rhombohedral KBe₂(CO₃)₂F in R3, No. 146; DFT-HSE06; calculated band gap: 7.38 eV
GaTeCl in Pnnm; DFT-HSE06; calculated band gap: 2.93 eV
orthorhombic BeTiO₃ in Pmc2₁, No. 26; DD-r²SCANH; calculated band gap: 5.81 eV
orthorhombic KNaRhH₅ in Pmmm, No. 47; DFT-r2SCAN; calculated band gap: 1.05 eV
tetragonal CuInTe₂ in I-42d, No. 122; DFT-HSE06; calculated band gap: 1.02 eV [observed: band gap 0.95 eV]
HgVAsO6 in P3; DFT-HSE06; calculated band gap: 2.53 eV
hexagonal TcIr₃ in P6₃/mmc, No. 194; DFT-r2SCAN; calculated band gap: 0.00 eV
monoclinic Na₅LuW₄O₁₆ in C2/m, No. 12; DFT-r2SCAN; calculated band gap: 5.29 eV
orthorhombic BaCu₂SnTe₄ in Ama2, No. 40; DFT-HSE06; calculated band gap: 1.00 eV
monoclinic Na₂CaTiS₄ in P2, No. 3, start: r²SCAN; GW (G0W0@r²SCAN); calculated band gap: 2.38 eV
orthorhombic Li₂SnTeO₆ in Pnn2, No. 34; DFT-r2SCAN; calculated band gap: 3.09 eV [observed: band gap 4.0 eV]
hexagonal LiF in P6₃/mmc, No. 194; DFT-HSE06; calculated band gap: 9.98 eV [observed: LiF (Fm-3m): band gap 13.6 eV (direct)]
rhombohedral Ga₃As₂SCl in R3m, No. 160; vdW-DF3-opt2; calculated band gap: 0.00 eV
SrBi2S4 in R-3m; DFT-HSE06; calculated band gap: 1.75 eV
trigonal RbNaSO₃ in P-3m1, No. 164; DFT-HSE06; calculated band gap: 6.19 eV
Ca2CdP2 in Cmc21; DD-r²SCANH with spin-orbit coupling; calculated band gap: 2.22 eV [observed: optical gap 1.98 eV (at an unstated temperature, by optical measurements)]